First-principles data

According to optB88-vdW, GdNi in Cmcm has a formation energy from the elements of -0.48 eV atom⁻¹. In experiments on it, the formation enthalpy is -60 kJ/mol (298 K, high temperature calorimetry).

According to MACE-MPA-0 (a learned potential that was trained on PBE), at its own relaxed structure and not DFT's, α-MnAs in P63/mmc has a mean atomic volume of 16.5 Å³/atom. As measured, MnAs (Pnma) has a volume of 16.73 Å³/atom (diffraction).

At the rVV10 level, SrAl₂O₄ in P2₁ shows a mean atomic volume of 14.1 Å³/atom. As measured, SrAl2O4 (P21) has a volume of 13.71 Å³/atom (diffraction).

At the vdW-DF-cx level, Heusler Co2TiAl in Fm-3m shows an a-axis length of 5.774 Å. Experiment gives it a = 5.847 Å.

At the RPBE level, KBaB5O9 in P21/c shows an a-axis length of 6.817 Å, a unit-cell edge length b of 14.962 Å, a lattice parameter c of 8.853 Å and a ∠(a, c) of 104.17 degrees.

At the r2SCAN with independent particles and HSE06's gap, where absorption reaches 1 per μm level, aragonite (CaCO₃) (using the r²SCAN-relaxed structure) shows a theoretical optical (excitonic) gap of 6.97 eV.

According to HSEsol, Fe₂SiO₄ olivine has an effective isotropic shear modulus μ of 52.8 GPa, an orientation-averaged Young's modulus of 142 GPa, an isotropic Poisson's ratio of 0.341, an elastic tensor component C11 of 183 GPa, an elastic tensor component C12 of 104 GPa and an elastic tensor component C13 of 105 GPa. Measurements on it find a shear modulus of 51.2 GPa (fayalite (olivine), single crystal, Brillouin spectroscopy), a Young's modulus of 141 GPa (296 K, from the bulk modulus and Poisson's ratio measured by Chung) and a Poisson's ratio of 0.336 (300 K, isotropic aggregate average, from elastic constants).

According to HSE06 hybrid DFT, hexagonal CrH in P6₃/mmc has a bulk modulus K of 96 GPa. When it is measured, the bulk modulus is 248 GPa (298 K, DAC XRD compression).

According to optB86b-vdW, Fe₂BP₃O₁₂ in P6₃/m has a theoretical band gap of 1.30 eV.

At the rev-vdW-DF2 level, cubic Co₃O₄ (remark: without LO-TO splitting) shows a highest Γ-point phonon frequency of 629 1/cm. Measurements on it find a highest zone-centre phonon of 691 cm⁻¹ (normal cubic spinel, Raman).

At the SCAN level, wurtzite ZnO shows an a-axis length of 3.230 Å and a lattice parameter c of 5.206 Å. In experiments on it, a = 3.25, c = 5.213 Å (wurtzite, 298 K).

According to LAK, Zn₂Mo₃O₈ in P6₃mc (at the r2SCAN+U geometry) has a theoretical band gap of 2.04 eV. In experiments on it, the band gap is 1.75 eV (polar hexagonal A2Mo3O8 (kamiokite type), single crystal, optical transmittance).

At the AM05 level, C15 GdAl₂ shows an elastic tensor component C33 of 175 GPa, an elastic tensor component C44 of 63.7 GPa and an elastic tensor component C66 of 63.7 GPa. In the lab, GdAl2 (Fd-3m) shows a C44 of 64.61 GPa (4 K, measured elastic constants).

At the vdW-DF2 level, AlB2-type VB₂ shows a mean atomic volume of 8.1 Å³/atom. When it is measured, the volume is 7.93 Å³/atom (295 K, diffraction).

At the HSE06 hybrid DFT level, rock-salt KBr in Fm3̄m shows a theoretical minimum direct band gap of 5.54 eV. When it is measured, the band gap is 7.4 eV (rock salt, mostly low-temperature values).

At the AM05 level, YbAs in Fm3̄m shows a bulk modulus K of 63 GPa. When YbAs (Fm-3m) is measured, the bulk modulus is 85 GPa (295 K, synchrotron powder X-ray diffraction under pressure).

At the optB88-vdW level, Pt₅Se₄ in P2₁/c shows a formation energy from the elements of -0.30 eV atom⁻¹. Experiment gives it a formation enthalpy of -241.67 kJ/mol.

At the vdW-DF3-opt2 level, C15 ScNi₂ shows an a-axis length of 6.851 Å. In the lab, ScNi2 (Fd-3m) shows a = 6.906 Å (diffraction).

According to LAK, RbOs2O6 in Fd-3m has an a-axis length of 10.186 Å. Experiment gives RbOs2O6 (Fd-3m) a = 10.114 Å (β-pyrochlore).

According to optB88-vdW, Heusler Co₂FeGe in Fm3̄m has a spin moment at the Co site of 1.37 μ_B and a spin moment at the Fe site of 2.82 μ_B. Measurements on Co2FeGe (Fm-3m) find an ordered moment of 2.56 μB (for Fe, 5 K, powder neutron diffraction).

At the B3LYP level, rhombohedral SbI3 in R-3 (on the r2SCAN+rVV10 structure) (remark: it relaxed far from the starting structure) shows a theoretical band gap of 3.03 eV. When it is measured, the band gap is 2.2 eV.

According to CAM-B3LYP, K₂S in Fm3̄m (structure relaxed with r2SCAN+rVV10) has a theoretical minimum direct band gap of 6.24 eV.

At the RPBE level, rock-salt NaCl shows a theoretical minimum direct band gap of 5.05 eV. Measurements on it find a band gap of 8.6 eV (298 K).

According to rev-vdW-DF2, MoI₂ in Cmce has a spin moment at the Mo site of 0.00 μ_B.